Simulation summary

Mn<sub>2</sub>GeBr<sub>6</sub> [P-31m], P-31m order with 33% unlike pairs by HSE06 => magnetization M 1.1 μ_B/atom
MgTaCo<sub>6</sub> [P4/mmm] by HSE06 => magnetization M 0.9 μ_B/atom
Mn2Fe3Pt5 [P4/mmm] by PBEsol (remark: not the ground state) => magnetization M 1.8 μ_B/atom
Mn<sub>2</sub>FePt<sub>9</sub> [P-3m1] by HISS => magnetization M 1.4 μ_B/atom
FeCo2Ge [P4/mmm], -1.6% biaxial strain in the (001) plane by TM => magnetization M 1.3 μ_B/atom [measured: unstrained FeCo2Ge (full-Heusler, Fm-3m): saturation moment per atom 1.385 μB]
CsFeSb [P4/nmm] by TASK => magnetization M 0.0 μ_B/atom
Pt<sub>2</sub>NiAgCo<sub>8</sub> [P2/m], +2% uniaxial strain along [010] by r²SCAN => magnetization M 1.4 μ_B/atom
Ba<sub>3</sub>HfMn<sub>2</sub>O<sub>9</sub> [P-3m1], +4.5% shear strain between [0001] and [11-20] by PBEsol+U => magnetization M 0.0 μ_B/atom
L12 FePt<sub>3</sub> by r²SCAN (remark: not the ground state) => magnetization M 1.2 μ_B/atom [measured: FePt3 (disordered, Fm-3m): saturation moment per atom 1 μB (disordered by plastic deformation, 24.9 at.% Fe)]
TiTaV2O6 [R3] by WC => magnetization M 0.4 μ_B/atom
CaEuFe<sub>4</sub>Si<sub>4</sub> [Cmmm], -2% biaxial strain in the (010) plane by PBEsol => magnetization M 1.0 μ_B/atom
Mn<sub>2</sub>PtPdNi<sub>2</sub> [P4/mmm], at 4 GPa by LDA => magnetization M 1.5 μ_B/atom
MnFe<sub>2</sub>Ni<sub>8</sub> [C2/m] by LDA => magnetization M 1.2 μ_B/atom
MnPdNi [C2/m], at 5 GPa by r²SCAN => magnetization M 1.6 μ_B/atom
Mn<sub>2</sub>Zn<sub>2</sub>N [P4/mmm], on the lattice of Mn2Cu2N by r²SCAN => magnetization M 1.2 μ_B/atom
PdCoPt4 [Pmmm] by GAM => magnetization M 0.7 μ_B/atom
Pt5NiPd4 [P4/mmm], on the lattice of Pt5NiCu4 by TASK => magnetization M 0.3 μ_B/atom
HoBi<sub>2</sub>O<sub>4</sub>I [P4/mmm] by HSE06 => magnetization M 0.5 μ_B/atom
PtV<sub>2</sub>SnS<sub>8</sub> [P2/m] by rVV10 => magnetization M 0.2 μ_B/atom
TaWV<sub>2</sub>Se<sub>8</sub> [Imm2], spins ferromagnetic by HLE17 => magnetization M 0.2 μ_B/atom
Sr<sub>2</sub>NiF<sub>6</sub> [P-3m1] by WC => magnetization M 0.2 μ_B/atom
Fe3Ni7 [C2/m], +4.5% biaxial strain in the (001) plane, other dimensions held by r²SCAN => magnetization M 1.5 μ_B/atom [measured: unstrained Fe0.3Ni0.7 (alloy, Fm-3m): saturation moment per atom 1.26 μB (magnetisation)]
Ce<sub>2</sub>Ru<sub>2</sub>Al<sub>2</sub>C [C2/m], -1.5% uniaxial strain along [100] by HSEsol => magnetization M 0.3 μ_B/atom
CoNi<sub>4</sub> [I4/m], +3% shear strain between [110] and [001] by PBEsol => magnetization M 0.8 μ_B/atom
MoCo [Pm-3m], on the lattice of TiCo by r2SCAN+SOC => magnetization M 1.2 μ_B/atom
CoNi<sub>2</sub>Ag<sub>3</sub>Al<sub>6</sub> [Pm] by r²SCAN => magnetization M 0.1 μ_B/atom
CuAs<sub>2</sub>O<sub>6</sub> [P-1], -0.8% uniaxial strain along [010] by LMBJ => magnetization M 0.1 μ_B/atom
BaCuMnS<sub>3</sub> [P2<sub>1</sub>/m] by HSE06 => magnetization M 0.7 μ_B/atom
Mn3Al2Sn [Cmmm] by HSE06 => magnetization M 1.6 μ_B/atom
Co<sub>4</sub>P<sub>6</sub>N<sub>12</sub>S [I-43m] by HSE06 (remark: not the ground state) => magnetization M 0.5 μ_B/atom
Cs<sub>2</sub>NpBr<sub>6</sub> [Fm-3m] by PBEsol+SOC => magnetization M 0.3 μ_B/atom
Cu<sub>4</sub>HfGeO<sub>8</sub> [C2/m] by r²SCAN => magnetization M 0.3 μ_B/atom